At the r²SCAN+rVV10 level, CdSnAsP (No. 24) shows a pressure derivative of the highest mode frequency of 7.2 cm-1/GPa, a −d ln ω_max/d ln V of 1.36, a lowest mode Grüneisen constant from 50 cm-1 upwards of -2.2 and a bulk modulus B of 62 GPa.
At the r²SCAN level, scheelite-type BaWO4 shows a percentage change in lattice constant a for a volume change of 1% of 0.28 and a percent change in lattice parameter c per 1% change in volume of 0.44.
At the r²SCAN level, GeSe (No. 160) (remark: without LO-TO splitting) shows a highest Γ-point phonon frequency of 193 cm^-1. In the lab, GeSe (gamma, hexagonal layered, P63mc) shows a highest zone-centre phonon of 269 cm⁻¹ (Raman spectroscopy).
At the r²SCAN+SOC level, PtSe2 (No. 166) (remark: The undoped crystal's own electrons and holes change the coefficient by 10 μV/K or more up to 10¹⁹ per cm³ at 600 K and up to 10²⁰ at 900 K, and the second set's often at heavier doping and lower temperature too. Those values, of which some even have their sign reversed, hang on the gap, and on giving electrons and holes the same relaxation time. r2SCAN usually makes a gap too narrow. HSE06 gives these bands a gap of 0.76 eV) shows an undoped electrical conductivity over relaxation time at 300 K of 0.00083 ×10¹⁸ per Ω m s, an undoped electrical conductivity over relaxation time at 600 K of 0.21 ×10¹⁸ per Ω m s and an undoped electrical conductivity over relaxation time at 900 K of 1.6 ×10¹⁸ per Ω m s.